Computed values

| Formula | Space group | System | Theory | Remark | Volume per atom [Å^3/atom] | expt. |
|---|---|---|---|---|---|---|
| Ti2Ag5 | R-3m, no. 166 | 12 GPa | DFT (PBEsol) | - | 15.3 | - |
| anti-Ruddlesden-Popper Sr4Sb2O | - | - | MACE-MPA-0 (machine-learned potential) | - | 31.0 | - |
| TiAl3-type VPd3 | - | - | DFT (PBEsol) | not the ground state | 14.0 | volume 14.34 Å³/atom (diffraction) |
| Ba2RhAu | R3m, no. 160 | - | DFT (r2SCAN) | doubtful | 38.9 | - |
| Cs2MnF6 | P-3m1, no. 164 | - | SevenNet-0 (machine-learned potential) | - | 19.5 | - |
| Hg2Zn3S2Se3 | Imm2, no. 44 | - | B3LYP | - | 25.3 | - |
| TaPtSe4 | P2/m | - | r2SCAN+D3(BJ) | - | 22.7 | - |
| MoO2 | Pbcn | - | DFT (r2SCAN) | - | 10.8 | MoO2 (P21/c): volume 10.83 Å³/atom (diffraction) |
| HfZrSn2S8 | C2/m, no. 12 | (001) biaxial strain, ε = +1.2% | DFT (PBEsol) | - | 23.4 | - |
| HfCo2P2 | P-3m1, no. 164 | - | rMS-RPBEl | - | 13.7 | - |
| ZrNbSi2Bi2 | P4mm, no. 99 | - | PET-MAD-S 1.6 (machine-learned potential) | - | 20.6 | - |
| RbTlZn2As2 | P-3m1, no. 164 | - | PET-OMat-S (machine-learned potential) | - | 28.0 | - |
| beta-CrPO4 | Cmcm, no. 63 | spins antiparallel between neighbouring (110) planes | DFT (PBEsol) | - | 10.2 | CrPO4 (Imma): volume 11.74 Å³/atom (diffraction) |
| Sr2LuFeO6 | Fm-3m, no. 225 | - | DFT (r2SCAN) | not the ground state | 12.7 | - |
| HfSiO4 | I41/amd, no. 141 | (001) biaxial strain, ε = -0.5% | DFT (r2SCAN) | - | 10.6 | unstrained HfSiO4 (I41/amd): volume 10.73 Å³/atom (diffraction) |
| SbGa3Se6 | P21/m, no. 11 | - | PET-OMat-S+D3(BJ) (machine-learned potential) | - | 24.3 | - |
| CaHgZnSi2 | I-4m2, no. 119 | - | DFT (r2SCAN) | - | 19.8 | - |
| BeHgZn3Se5 | C222, no. 21 | C2 ordering, 40% unlike pairs | DFT (r2SCAN) | - | 22.8 | - |
| Cu2ZnSiS2Se2 | Fmm2, no. 42 | 8 GPa | MACE-MPA-0 (machine-learned potential) | - | 18.4 | - |
| Sc6SiTe4S | C2/m, no. 12 | - | OFR2 | - | 22.9 | - |
| antiperovskite Ba3SnO | Pm-3m, no. 221 | 4 GPa | r2SCAN+SOC | - | 30.1 | Ba3SnO (Pm-3m) at ambient pressure: volume 32.34 Å³/atom (diffraction) |
| In3P2Sb | I4/mmm, no. 139 | 3 GPa | vdW-DF2 | - | 26.1 | - |
| C4H5NO4Se | P-1, no. 2 | uniaxial [010] strain of +0.8% | r2SCAN+D3(BJ) | - | 10.3 | - |
| Ga4Al3As7 | C2, no. 5 | C2 ordering, 62% unlike pairs | GFN1-xTB (tight binding) | - | 23.0 | - |
| CdGa2SnAs4 | I-42m, no. 121 | - | PET-OMat-S+D3(BJ) (machine-learned potential) | - | 25.6 | - |
| Nd3GeN | Pm-3m | - | DFT (r2SCAN) | - | 23.5 | - |
| UCo2Ge2 | I4/mmm, no. 139 | (001) biaxial strain, ε = +1.6% | DFT (r2SCAN) | doubtful | 16.2 | unstrained UCo2Ge2 (I4/mmm): volume 15.81 Å³/atom (diffraction) |
| CrFe2Al | F-43m, no. 216 | - | DFT (r2SCAN) | - | 12.7 | - |
| La2TiGeO7 | Cmc21, no. 36 | - | MACE-MPA-0 (machine-learned potential) | - | 12.9 | - |
| Mo2ReSSe5 | Cm | at 4 GPa | r2SCAN+D3(BJ) | - | 18.5 | - |
| TiPt3Al5 | Imm2 | +2% uniaxial strain along [100] | PET-OMAD-S (machine-learned potential) | - | 17.4 | - |
| Pb2WTiO6 | C2/m, no. 12 | - | hybrid DFT (HSE06) | - | 12.4 | - |